Calculated properties

PBEsol+D3(BJ) predicts that Al4SiC4 [P63mc] (at 1.5 GPa) has a theoretical smallest direct gap of 1.724 eV. In experiments on Al4SiC4 (hexagonal wurtzite-type Al4SiC4, P63mc) at ambient pressure, the smallest direct gap is 3.2 eV (phase modulated spectroscopic ellipsometry).
HSE06 gives Hf2NbVO8F2 [Cm] a theoretical smallest direct gap of 4.769 eV.